hybrid DFT (HSE06) predicts that TmCa2SbO6 (P21/c) has a volume of 12.8 Å³ per atom.
DFT (r2SCAN) predicts that Bi3AsTe6 (R3m) has a volume of 34.7 Å³ per atom.
r2SCAN+rVV10 gives TlSr3Li (Pmmn) a volume of 39.3 Å³ per atom.
r2SCAN+rVV10 gives MgNaBO3 (C2/c) a volume of 9.7 Å³ per atom. In the lab, it shows a volume of 10.02 Å³/atom (295 K, diffraction).
DFT (r2SCAN) predicts that TaBa2O4 (I4/mmm) has a volume of 16.0 Å³ per atom.
r2SCAN+rVV10 predicts that BeCd4Se5 (I-4) has a volume of 25.6 Å³ per atom.
DFT (r2SCAN) predicts that ilmenite-type ZnSnO3 (R-3) has a volume of 11.4 Å³ per atom.
DFT (r2SCAN) gives Ga2Sc5Sb2 (Cmce) a volume of 22.2 Å³ per atom.
r2SCANh gives Mn3Ni2O8 (C2/m) a volume of 9.8 Å³ per atom.
HSE06+D3 gives Cd2GeTe4 (I-4) a volume of 31.2 Å³ per atom.
DFT (PBEsol) predicts that AsHS2 (Pna21) has a volume of 18.4 Å³ per atom.
DFT (r2SCAN) gives AgZr5Sb3 (P63/mcm) a volume of 21.4 Å³ per atom.
DFT (r2SCAN) gives Na6SrBr8 (Fm-3m) a volume of 28.9 Å³ per atom.
DFT (r2SCAN) gives Ru (Fm-3m) a volume of 13.6 Å³ per atom. When Ru (P63/mmc) is measured, the volume is 13.55 Å³/atom (diffraction).
DFT (r2SCAN) predicts that HgMg3Te4 (P-43m) has a volume of 34.2 Å³ per atom.
DFT (r2SCAN) predicts that NiZnLa2O6 (R-3) has a volume of 11.5 Å³ per atom.